Simulation summary

compound & symmetry & case & functional & remark & result & lab value \\
\hline
Bi2ScAlO6 & I4/m & - & PBE & doubtful: it includes the strain energy of another functional's geometry & E$_f$ -2.02 eV/atom & - \\
HgCaGeSb$_2$ & P$\bar{6}$m2 & scandium substituting for calcium, 12.5% Sc substitution & LDA & doubtful: the cells may differ in a second way, such as a distortion that only some of them made, so their differences needn't come from the stated change & density of electronic states g(E) within roughly 0.4 eV on either side of the Fermi level 0.403 states/eV per atom & - \\
CaHgAs & P-62m & - & PBEsol & - & average volume per atom 23.6 Å³/atom & - \\
ordered NbWS$_{0.5}$Se$_{3.5}$ & Pm & arsenic substituting for selenium (site 7 of 7), substituted fraction x = 1/14 & PBE+D3(BJ) & - & cell length a 5.743 angstrom; b 3.318 angstrom; unit-cell parameter c 12.63 angstrom; mean dopant–neighbour distance over the 3 closest atoms 2.608 angstrom; change in cell volume per atom -0.651 % & - \\
β-Si3N4 & P63/m & (0001) surface, 4.4 Å film & PBEsol & - & calculated minimum direct band gap 1.393 eV & bulk Si3N4 (Fd-3m): band gap = 5.05 eV \\
CdCl$_2$ (cadmium chloride) & R$\bar{3}$m & neutral chlorine self-interstitial, Cd-rich environment, 48 atoms per supercell & MACE-MPA-0+D3(BJ) (machine-learned potential) & - & ΔE$_f$ 2.93 eV & - \\
ilmenite-type zinc metatitanate & R$\bar{3}$ & (0001) facet, 9.2 Å slab & WC & doubtful: it includes the strain energy of another functional's geometry & surface energy per unit area 0.83 J/m² & - \\
alpha-gallium telluride & - & 2D sheet, 1 ML & HSE06@PBE & - & calculated E$_{gap}$ 2.00 eV & GaTe (C2/m): band gap = 1.67 eV (nanostructure, 4 layers, room-temperature photoluminescence peak) \\
Sn$_3$Ge$_3$Se$_2$STe$_3$ & Cm & - & MACE-MPA-0 (machine-learned potential) & - & bulk elastic modulus 29 GPa & - \\
CuIrBeLi & F$\bar{4}$3m & - & r2SCAN & - & cell length a 5.549 angstrom & - \\
ordered In$_{0.5}$Ga$_{0.5}$S & R3m & 2D sheet, thickness of 3 layers & PBE+D3(BJ) & doubtful & valence band maximum below the vacuum level 6.26 eV & - \\
VGe3 & Pm-3n & Hf substituting for V, 12.5% Hf & PBEsol & - & cell length a 5.047 angstrom; mean dopant–neighbour distance over the 12 closest atoms 2.916 angstrom; change in cell volume per atom 1.957 % & - \\
InGaSb2 & R3m & Te substituting for Sb (next to 4 In), 25% Te & r2SCAN & doubtful & density of electronic states g(E) within roughly 0.4 eV on either side of the Fermi level 0.327 states/eV per atom & - \\
ordered Cd$_{0.5}$Mg$_{0.5}$Te & P3m1 & (11$\bar{2}$0) facet, 7.0 Å slab & PBEsol & - & valence band maximum below the vacuum level 5.67 eV & - \\
SnSiTe & - & 2D sheet & PW91 & - & E$_{vac}$ − E$_F$ 4.85 eV & - \\
ordered Hf$_{0.5}$Zr$_{0.5}$Mo$_2$ & F$\bar{4}$3m & scandium substituting for zirconium, substituted fraction x = 1/4 & PET-OMAD-S (machine-learned potential) & - & ΔE$_{sub}$ 0.26 eV & - \\